Crystal & Symmetry & System & lab value & Functional & Remark & Result \\
\hline
ordered Sc0.5In0.5N & P3m1, #156 & -3% biaxial strain in the (0001) plane, other dimensions held & - & PBEsol & - & minimum optical phonon frequency ω_min at the Γ point (imaginary modes negative) 108.6 cm⁻¹; ε_∞ (isotropic average) 6.679 \\
Pd2Co3Ge2Si3 & Cmmm, #65 & at 8 GPa & - & PET-OMat-S (machine-learned potential) & - & volume 12 Å³/atom \\
Ti2TaZrSi4 & Pmmm, #47 & - & - & MS2 & - & density of electronic states g(E) within roughly 0.2 eV on either side of the Fermi level 0.519 states/eV per atom \\
NbVLi2O6 & R3, #146 & on the lattice of Li2TaNbO6 & - & HSE06 & - & calculated minimum direct band gap 4.092 eV \\
SnSe & - & isolated sheet, -0.75% biaxial strain in its plane & - & PW91 & - & ionisation energy 4.4 eV \\
InTl2I3 & Cmmm, #65 & at 3 GPa & - & PBEsol & - & calculated minimum direct band gap 0.898 eV \\
CuCs2F6 & Fm-3m, #225 & -2% uniaxial strain along [111] & - & vdW-DF-cx & - & magnetic moment 0.0 μB/atom \\
GeSnSTe & R3m & - & - & PBE & - & calculated minimum direct band gap 0.439 eV \\
AlScIn2O4 & P-3m1, #164 & - & - & r2SCAN & doubtful & Hill shear modulus 73.47 GPa; Young's modulus (Voigt–Reuss–Hill average) 187.5 GPa; elastic stiffness coefficient c11 251.0 GPa; elastic stiffness coefficient c12 91.68 GPa; elastic stiffness coefficient c13 48.35 GPa; elastic stiffness coefficient c33 386.9 GPa \\
Sr2ZrSnO6 & P4/mbm & - & - & PBE & doubtful & directionally averaged hole effective mass (harmonic mean) 2.316 m0 \\
PbSnGeSiO8 & P2, #3 & - & - & MACE-MPA-0 (machine-learned potential) & - & formation energy from the elements -1.7 eV/atom \\
Pb2YGe2 & P-3m1, #164 & - & - & PBE & - & c-axis resistivity scaling figure of merit (ρ_0λ) 21.75 10⁻¹⁶ Ω m² \\
GaAlAs2 & P3m1 & on the lattice of GaAlP2 & - & PBEsol & - & elastic stiffness coefficient c33 205.9 GPa; elastic stiffness coefficient c44 29.56 GPa; Poisson's ratio ν_H in the Hill approximation 0.350; polycrystalline longitudinal sound velocity 5.736 km/s; speed of sound (shear waves, polycrystal) 2.754 km/s; Debye temperature derived from elastic moduli 337.9 K \\
AlInMgO4 & R3m, #160 & - & - & WC & - & directionally averaged hole effective mass (harmonic mean) 2.529 m0 \\
L12 PdFe3 & - & spins alternating (111) planes & - & PBEsol & - & magnetic moment 0.0 μB/atom \\
SiGe & R-3m & -1% biaxial strain in the (11-20) plane & - & PBEsol & - & minimum optical phonon frequency ω_min at the Γ point (imaginary modes negative) 71.26 cm⁻¹ \\
In3AlP2Sb2 & Amm2 & - & - & PBE & - & formation energy from the elements -0.2 eV/atom \\
RhCo & Pm-3m & - & - & r2SCAN & doubtful: it includes the strain energy of another functional's geometry & energy relative to the Pm phase -58.69 meV per atom \\
rock-salt RbCl & - & - & RbCl (Fm-3m): highest zone-centre phonon = 118 cm⁻¹ (film, far-infrared transmission) & r2SCAN+D4 & without LO-TO splitting & ω_max(Γ) 121 cm⁻¹ \\
Cu3K3As2 & R-3m, #166 & -3% biaxial strain in the (0001) plane & - & LDA & - & volume 22 Å³/atom \\
bcc Fe & Im-3m, #229 & +4.5% biaxial strain in the (111) plane & unstrained Fe (Im-3m): volume = 11.73 Å³/atom (diffraction) & MEAM (force field) & - & volume 13 Å³/atom \\
AlB2-type TiB2 & - & - & bulk modulus = 260 GPa (powder, high-pressure X-ray diffraction) & PBEsol & - & compression modulus 264 GPa \\
In3PAs2 & Imm2, #44 & - & - & PET-OMAD-S (machine-learned potential) & - & Hill shear modulus 27.09 GPa; Young's modulus (Voigt–Reuss–Hill average) 70.03 GPa; Poisson's ratio ν_H in the Hill approximation 0.292; calculated Vickers hardness (empirical relation) 4.091 GPa; polycrystalline longitudinal sound velocity 4.162 km/s; speed of sound (shear waves, polycrystal) 2.254 km/s \\
Co3Ni3Cu2 & Pmm2 & +2% biaxial strain in the (100) plane & - & PBEsol & - & cell parameter a 2.408 Å; lattice constant b 4.984 Å; c lattice constant 7.278 Å; density 9.127 g/cm^3; average nearest-neighbor distance ⟨d_NN⟩ 2.408 Å; shortest Cu nearest-neighbour distance 2.408 Å \\